{"formula": "SnS2", "sg": "R-3m", "case": "+1.5% uniaxial strain along [1-100]", "xc": "rVV10", "calculated smallest direct gap [eV]": 1.033, "expt.": "unstrained SnS2 (P-3m1): smallest direct gap 2.88 eV (optical measurement)"}
{"formula": "Na2ZnSiS2Se2", "sg": "Fmm2", "xc": "DFT-r2SCAN", "remark": "without LO-TO splitting", "highest-frequency Γ mode without LO–TO splitting [cm^-1]": 487}
{"formula": "MgYIn2O", "sg": "P4/mmm", "xc": "DFT-HSE06", "calculated energy band gap [eV]": 0.00}
{"formula": "PdAgCu", "sg": "P3m1", "xc": "rMS-RPBEl", "atomic volume [A^3/atom]": 14.6}
{"formula": "Cd5Se4Te", "sg": "I4/m", "xc": "MN15-L", "D(E) averaged from about 0.4 eV below to about 0.4 eV above EF [states/eV per atom]": 0.232}
{"formula": "Pd2Ag3", "sg": "R-3m", "xc": "EAM (force field)", "GH [GPa]": 38.03, "Young's modulus (Voigt–Reuss–Hill average) [GPa]": 103.8, "stiffness matrix element C11 [GPa]": 197.1, "stiffness matrix element C12 [GPa]": 105.5, "stiffness matrix element C13 [GPa]": 88.02, "stiffness matrix element C33 [GPa]": 194.7}
{"formula": "trigonal Pd2Cd3", "sg": "No. 164", "xc": "PET-OMat-S (machine-learned potential)", "remark": "without LO-TO splitting", "highest-frequency Γ mode without LO–TO splitting [cm^-1]": 168}
{"formula": "tetragonal BaAl2Cd2", "sg": "No. 139", "xc": "DFT-HSE06", "remark": "without LO-TO splitting", "highest-frequency Γ mode without LO–TO splitting [cm^-1]": 197}
{"formula": "monoclinic Ag2ZnSiO4", "sg": "No. 7", "case": "-1.5% biaxial strain in the (001) plane", "xc": "r2SCAN+SOC", "calculated energy band gap [eV]": 0.95}
{"formula": "TiNbSi", "sg": "P4/nmm", "xc": "HISS", "calculated energy band gap [eV]": 0.00}
{"formula": "monoclinic CdMgZnS3", "sg": "No. 9", "xc": "DFT-HSE06", "calculated energy band gap [eV]": 3.18}
{"formula": "tetragonal Ag2ZnHfTe4", "sg": "No. 121", "xc": "MS-PBEl", "atomic volume [A^3/atom]": 31.8}